DFT results

Compound, Symmetry, Case, Functional, Remark, Magnetic moment [Bohr magnetons per atom], measured
orthorhombic TaTiO₄, Pmmm, -, SCAN, -, 0.10, -
monoclinic CrTiCN, Cm, -, LAK, -, 0.00, -
hexagonal Ta₂CrN₃, P6̄2m, at 6 gigapascals, LAK, -, 0.28, -
orthorhombic MnCoNi₂, Pmmm, -, rev-vdW-DF2, -, 0.00, -
rhombohedral LuFe₂O₄, R3̄m, magnetic ordering: ferromagnetic, DFT-PBE, -, 1.29, "LuFe2O4 (R-3m): net moment = 0.414 μB/atom (a saturated moment, from the magnetisation)"
monoclinic CuNi₂O₃, C2/m, "uniaxial ε_[001] = -2.4%, ε⊥ = 0", DFT-PBEsol, -, 0.06, -
Sn₂VSe₆, -, "ultrathin sheet, in-plane εxx = εyy = +1.5%", DFT-PBE, -, 0.10, -
IrV3O8, C2/m, -, BLYP, -, 0.15, -
tetragonal FeCoNi, I4mm, -, DFT-PBEsol, -, 1.64, "Fe0.3333Co0.3333Ni0.3333 (alloy, Fm-3m): saturation moment per atom = 1.7 μB (5 K, SQUID magnetometry)"
vanadium(III) oxychloride (VOCl), -, ultrathin sheet, DFT (r2SCAN), -, 0.67, -
hexagonal Mn₂SbP₂, P6₃/mmc, -, DFT (LDA), -, 0.75, -
cubic Fe₇Co, Im3̄m, +2% biaxial strain parallel to (001), WC, -, 2.29, -
Pb2MnHgO4, P4/mmm, at 2.5 GPa, DFT-PBE, -, 0.00, -
orthorhombic KZnVF₆, Imma, -, DFT (r2SCAN), -, 0.22, -
CaCu5-type LaCo₅, -, -, rVV10, -, 1.10, "saturation moment per atom = 1.18 μB (CaCu5 type, 4.2 K)"
orthorhombic CaLu₂Co₃Ga₈, Immm, -, DFT-PBE, -, 0.00, -
tetragonal VMn₇C₂, P4/mmm, -, DFT-PBEsol, doubtful, 0.03, -
tetragonal MnAuSb, P4/nmm, -, DFT (r2SCAN), -, 0.00, -
trigonal MoVS₃Te, P3m1, -, DFT (LDA), -, 0.00, -
tetragonal Mn₆Cd₂CN, P4/mmm, -, DFT-PBE, -, 1.82, -
trigonal IrCo₂, P3̄m1, "uniaxial ε_[0001] = +2.4%, ε⊥ = 0", DFT (LDA), not the ground state, 1.00, -
HfNbTi2O8, P-4m2, -, DFT (LDA), -, 0.06, -
tetragonal V₂AlO₄, I4₁/amd, -1% biaxial strain parallel to (001), DFT-PBE, -, 0.00, -
vanadium(III) oxybromide (VOBr), -, "ultrathin sheet, in-plane εxx = εyy = -0.75%", DFT (LDA), -, 0.67, -